Au8Mg3Pd (space group P-4m2), at the lattice parameters of Mg3PdCu8 / PBEsol / theoretical bandgap: 0.00 eV
AsGa2P (space group Pmn2_1) / PBEsol (remark: without LO-TO splitting) / highest optical phonon frequency at Γ: 365 cm^-1
LaLuMgO4 (space group I4mm), P = 9 GPa / r2SCAN / atomic volume: 11.9 Å3/atom
Rb4NCl (space group C2/m) / PET-OMat-S (machine-learned potential) (remark: doubtful: it relaxed to a cell whose proportions differ from the given one's by over 8%; without LO-TO splitting) / highest optical phonon frequency at Γ: 233 cm^-1
SnGeTe2 (space group Pmn21) / r2SCAN+rVV10 (remark: doubtful: it includes the strain energy of another functional's geometry) / E_f: -0.13 eV atom⁻¹
B1 CTa / revPBE / average DOS within approximately ±0.2 eV of the Fermi level: 0.323 states/eV per atom / average band velocity magnitude at EF: 9.453 10⁵ m/s
SbSnV (space group Fddd) / PBE / net spin moment: 0.00 Bohr magnetons per atom
Nb2O10TaV (space group Pm), P = 4.5 GPa / r2SCAN / largest Ta–ligand distance in the first coordination shell: 2.159 angstrom / volume change: -7.328 %
CdI2-type Br2Mg / PBE+D4 / ε(0): 6.2
AlB4Fe4Ga (space group Cmmm), ISPIN = 1 / PBE / unit-cell edge length a: 2.949 angstrom / cell parameter along the b axis: 11.40 angstrom / unit-cell parameter c: 5.389 angstrom / crystallographic density Dx: 6.659 g/cc / mean nearest-neighbour distance: 2.021 angstrom
GeSb4Se8Sn, two-dimensional (2D) nanosheet / r2SCAN / electron affinity: 4.70 eV
3C-AlN / PBE+D3(BJ) / ε(0): 8.4; vs expt.: AlN (F-43m): static permittivity 8.07 (film, from the ellipsometric dielectric function)
fluorite-type O2Sn, at the lattice parameters of ZrO2 / PET-OMat-S (machine-learned potential) (remark: without LO-TO splitting) / highest optical phonon frequency at Γ: 519 cm^-1; vs expt.: unstrained O2Sn (P42/mnm): highest zone-centre phonon 781 cm⁻¹ (Raman)
AuCu3-type Sn3Y / WC (remark: without LO-TO splitting) / highest optical phonon frequency at Γ: 150 cm^-1
CuFe8Ni3O16 (space group C2) / PBE+U / maximum local spin moment: 4.280 Bohr magnetons
CdHgS2 (space group R3m) / PBEsol / E_f: -0.43 eV atom⁻¹
As2PTlZn3 (space group P-6m2), under biaxial strain of +1% in the (0001) plane, other dimensions fixed / PBEsol (remark: doubtful) / average in-plane stress (tensile positive): 1.412 GPa
O5WZr (space group Pmc2_1), at the lattice parameters of TiWO5 / PBE+U / theoretical direct gap Eg,dir: 1.267 eV
Ga4SSe3 (space group P3m1), -1% uniaxial strain parallel to [1-100] / PET-OMat-S+D3(BJ) (machine-learned potential) / atomic volume: 23.6 Å3/atom
HfSi4Ti (space group F222), P = 2.5 GPa / r2SCAN / average DOS within approximately ±0.2 eV of the Fermi level: 0.323 states/eV per atom
colquiriite AlCaF6Li / PBE+D3(BJ) / theoretical bandgap: 7.60 eV; vs expt.: optical gap 10.7 eV (optical absorption edge)
SnCdSe2, sheet, +3% uniaxial strain along a shortest lattice vector / r2SCAN+D3(BJ) (remark: doubtful) / electron affinity: 4.17 eV
BaIrO3 (space group Pm-3m) / RPBE (remark: doubtful) / net spin moment: 0.18 Bohr magnetons per atom; vs expt.: BaIrO3 (9-layer polytype, C2/m): saturation moment per atom 0.006 μB (5 K, magnetisation)
HfZrO4 (space group I41/a) / PBEsol / relative energy E_rel (reference: Pc structure): 36.12 meV atom⁻¹
C6GeSi5 (space group P31m), under biaxial strain of +1% in the (10-10) plane, other dimensions fixed / GW (G0W0 from PBE) / theoretical direct gap Eg,dir: 3.115 eV
Bi2Sb2Se3Te3 (space group Pm) / PET-MAD-S 1.6+D3(BJ) (machine-learned potential) (remark: without LO-TO splitting) / highest optical phonon frequency at Γ: 183 cm^-1
CuNiV (space group Imm2), +3% [001] uniaxial strain, lateral dimensions fixed / vdW-DF-cx (remark: doubtful: it includes the strain energy of another functional's geometry) / strain energy per atom: 8.933 meV atom⁻¹
PbPt2Si (space group Pmc2_1) / PET-MAD-S 1.6 (machine-learned potential) (remark: without LO-TO splitting) / highest optical phonon frequency at Γ: 357 cm^-1
HfO8Ti3 (space group Cmmm), +1% uniaxial strain parallel to [100] / GFN1-xTB (tight binding) / hole effective mass (harmonic mean over directions): 0.818 m0 / strain energy per atom: 0.713 meV atom⁻¹ / uniaxial tensile stress (negative in compression): 2.378 GPa
LiSbS2 (space group P4/mmm) / PBEsol / crystallographic density Dx: 4.117 g/cc / mean nearest-neighbour distance: 2.623 angstrom / unit-cell edge length a: 3.850 angstrom / unit-cell parameter c: 5.247 angstrom / smallest separation between any lithium atom and another atom: 2.623 angstrom
TaNbO5 (space group Pmc21), +3% biaxial strain in the (010) plane, other dimensions held / RPBE (remark: doubtful) / average electron effective mass: 1.04 m0
B2 AlNi (space group Pm-3m), +2% [110] uniaxial strain, lateral dimensions fixed / PBE / mean nearest-neighbour distance: 2.506 angstrom / minimum distance from Ni to its nearest neighbors: 2.506 angstrom / largest Ni–ligand distance in the first coordination shell: 2.540 angstrom